Crystal  Symmetry  System  Functional  Remark  Result  lab value
B<sub>2</sub>NSb  No. 164  -  r2SCAN  -  density of states within about 0.2 eV of the Fermi energy 0.253 states/eV per atom; mean Fermi velocity ⟨v<sub>F</sub>⟩ 10.92 10⁵ m/s  -
SnGe<sub>3</sub>  No. 115  +1% uniaxial strain along [110]  r2SCAN  -  density of states within about 0.2 eV of the Fermi energy 0.027 states/eV per atom  -
CaGaN  P4/nmm  +1.6% biaxial strain in the (001) plane  LDA  -  density of states within about 0.2 eV of the Fermi energy 0.141 states/eV per atom; E<sub>strain</sub> 4.340 meV per atom; mean biaxial stress (tension positive) 2.804 GPa  -
LaAu  Cmcm  -  PBEsol  -  density of states within about 0.2 eV of the Fermi energy 0.742 states/eV per atom; mean Fermi velocity ⟨v<sub>F</sub>⟩ 4.361 10⁵ m/s  -
NbWSe<sub>4</sub>  No. 187  -  PBE  -  density of states within about 0.2 eV of the Fermi energy 0.456 states/eV per atom  -
CuZnO<sub>2</sub>  No. 156  -  PBE  -  density of states within about 0.2 eV of the Fermi energy 0.708 states/eV per atom; mean Fermi velocity ⟨v<sub>F</sub>⟩ 2.031 10⁵ m/s  -
LaPd2Ge2  I4/mmm  -  r2SCAN  -  density of states within about 0.2 eV of the Fermi energy 0.513 states/eV per atom  -
AgCu<sub>4</sub>NiSn<sub>2</sub>  No. 160  at 2 GPa  PBEsol  -  density of states within about 0.2 eV of the Fermi energy 0.305 states/eV per atom  -
Ag<sub>3</sub>Cd  No. 58  +1% biaxial strain in the (100) plane  r2SCAN  -  density of states within about 0.2 eV of the Fermi energy 0.262 states/eV per atom  -
MoZrN<sub>2</sub>  No. 187  -  LDA  -  density of states within about 0.2 eV of the Fermi energy 0.536 states/eV per atom  -
hcp Fe  P63/mmc  -  PBE  doubtful  density of states within about 0.2 eV of the Fermi energy 1.277 states/eV per atom; mean Fermi velocity ⟨v<sub>F</sub>⟩ 3.592 10⁵ m/s; Hill-averaged shear modulus G<sub>H</sub> 182.1 GPa; Young's modulus E in the Hill approximation 451.9 GPa; c<sub>11</sub> 536.5 GPa; c<sub>12</sub> 175.6 GPa  Fe (Im-3m): Young's modulus 212 GPa (polycrystal, 293 K, flexural resonance); Fe (α, Im-3m): shear modulus 80 GPa (298 K)
La2AgCuAs4  P-4m2  on the lattice of La2AgCuSb4  LAK  -  density of states within about 0.2 eV of the Fermi energy 0.436 states/eV per atom  -
V6BC3  Amm2  -  LDA  -  density of states within about 0.2 eV of the Fermi energy 0.489 states/eV per atom  -
In<sub>5</sub>N<sub>3</sub>As<sub>2</sub>  No. 119  -  PBEsol  -  density of states within about 0.2 eV of the Fermi energy 0.146 states/eV per atom; Hill-averaged shear modulus G<sub>H</sub> 26.95 GPa; Young's modulus E in the Hill approximation 73.20 GPa; c<sub>11</sub> 126.8 GPa; c<sub>12</sub> 63.17 GPa; c<sub>13</sub> 74.22 GPa  -
MnS  P63/mmc  -  PBEsol  doubtful  density of states within about 0.2 eV of the Fermi energy 0.065 states/eV per atom  -
CdSn<sub>2</sub>CuO<sub>4</sub>  No. 99  at 1 GPa  LAK  doubtful  density of states within about 0.2 eV of the Fermi energy 0.113 states/eV per atom  -
CrB4  Immm  +3% biaxial strain in the (010) plane, other dimensions held  optB86b-vdW  -  density of states within about 0.2 eV of the Fermi energy 0.123 states/eV per atom  -
CoIr<sub>2</sub>Si<sub>6</sub>  No. 164  +2% uniaxial strain along [1-100]  vdW-DF  -  density of states within about 0.2 eV of the Fermi energy 0.340 states/eV per atom  -
hcp hafnium  -  -  LDA  -  density of states within about 0.2 eV of the Fermi energy 0.843 states/eV per atom  -
Zn<sub>2</sub>GeGa<sub>5</sub>  No. 156  -  optB88-vdW  doubtful  density of states within about 0.2 eV of the Fermi energy 0.357 states/eV per atom  -
ZnB4Ge  Pmmm, orthorhombic  pressurized to 6 GPa  PBEsol  -  density of states within about 0.2 eV of the Fermi energy 0.198 states/eV per atom  -
NbN (niobium nitride)  No. 186  -  PBE  -  density of states within about 0.2 eV of the Fermi energy 0.293 states/eV per atom; mean Fermi velocity ⟨v<sub>F</sub>⟩ 3.101 10⁵ m/s  -
CoPdNi<sub>2</sub>Ge<sub>4</sub>  No. 6  +1.5% uniaxial strain along [100]  PBEsol  -  density of states within about 0.2 eV of the Fermi energy 0.309 states/eV per atom; E<sub>strain</sub> 0.796 meV per atom; uniaxial normal stress (compression negative) 1.525 GPa  -
PdPt<sub>2</sub>NiSi<sub>4</sub>  No. 6  at 4 GPa  PBEsol+SOC  -  density of states within about 0.2 eV of the Fermi energy 0.278 states/eV per atom  -